Formula; Space group; Theory; Remark; Result; observed
CrGe3; Pmma; r2SCAN; -; "site magnetic moment (max.) 2.96 μ_B; spontaneous magnetization 0.00 T; abs(P(EF)) 0.00 %"; -
Na2MnP5O15; P2_1/m; r²SCAN+U; -; "site magnetic moment (max.) 3.37 μ_B; spontaneous magnetization 0.00 T; energy advantage of parallel spin alignment over the best alternative arrangement -3 meV per magnetic atom"; -
InMoO3; P4/nmm; r2SCAN; -; "site magnetic moment (max.) 0.35 μ_B; spontaneous magnetization 0.00 T; energy advantage of parallel spin alignment over the best alternative arrangement -14 meV per magnetic atom"; -
CuTaWO7; P-1; r²SCAN+rVV10; the magnetic order is undecided; "site magnetic moment (max.) 0.72 μ_B; spontaneous magnetization 0.00 T; energy advantage of parallel spin alignment over the best alternative arrangement -1 meV per magnetic atom"; -
V3In2Sn5; P6/mmm; r2SCAN; the magnetic order is undecided; "site magnetic moment (max.) 1.22 μ_B; spontaneous magnetization 0.03 T; abs(P(EF)) 5 %; energy advantage of parallel spin alignment over the best alternative arrangement -10 meV per magnetic atom"; -
Gd2VO5; Cm; r²SCAN+U; -; "site magnetic moment (max.) 6.83 μ_B; spontaneous magnetization 0.12 T; energy advantage of parallel spin alignment over the best alternative arrangement -1 meV per magnetic atom"; -
Co2Sc2Se5; C2/m; r²SCAN+rVV10; -; "site magnetic moment (max.) 2.36 μ_B; spontaneous magnetization 0.00 T; energy advantage of parallel spin alignment over the best alternative arrangement -144 meV per magnetic atom"; -
RuSi2O6; P2_1; r2SCAN; -; "site magnetic moment (max.) 1.05 μ_B; spontaneous magnetization 0.00 T; energy advantage of parallel spin alignment over the best alternative arrangement -54.3 meV per magnetic atom"; -
Cu2VO5; P-1; r2SCAN; -; "site magnetic moment (max.) 0.57 μ_B; spontaneous magnetization 0.00 T; energy advantage of parallel spin alignment over the best alternative arrangement -20 meV per magnetic atom"; -
CuHgO2; P2_1/c; r2SCAN; -; "site magnetic moment (max.) 0.60 μ_B; spontaneous magnetization 0.00 T; energy advantage of parallel spin alignment over the best alternative arrangement -27 meV per magnetic atom"; -
Bi2Fe4O9; Pbam; r2SCAN; -; "site magnetic moment (max.) 3.82 μ_B; spontaneous magnetization 0.00 T; energy advantage of parallel spin alignment over the best alternative arrangement -284 meV per magnetic atom"; ordered moment = 3.73 μB (single crystal, for Fe, 15 K, single-crystal neutron diffraction)
CoGa2O5; Pnnm; r²SCAN+U; the magnetic order is undecided; "site magnetic moment (max.) 0.57 μ_B; spontaneous magnetization 0.12 T; energy advantage of parallel spin alignment over the best alternative arrangement 0.0 meV per magnetic atom"; -
CuFeRu2O6; C2/m; r²SCAN+U; the magnetic order is undecided; "site magnetic moment (max.) 3.97 μ_B; spontaneous magnetization 0.00 T; abs(P(EF)) 0.00 %; energy advantage of parallel spin alignment over the best alternative arrangement -4 meV per magnetic atom"; -
ZnHfRuO6; Pna2_1; r2SCAN; the magnetic order is undecided; "site magnetic moment (max.) 0.92 μ_B; spontaneous magnetization 0.00 T; energy advantage of parallel spin alignment over the best alternative arrangement -0.7 meV per magnetic atom"; -
Ca2NiMoO6; R3; r²SCAN+U; -; "site magnetic moment (max.) 1.66 μ_B; spontaneous magnetization 0.00 T; energy advantage of parallel spin alignment over the best alternative arrangement -2 meV per magnetic atom"; -
Cr3Sb; Pm-3n; r2SCAN; -; "site magnetic moment (max.) 3.41 μ_B; spontaneous magnetization 0.00 T; abs(P(EF)) 0.00 %; energy advantage of parallel spin alignment over the best alternative arrangement -375 meV per magnetic atom"; -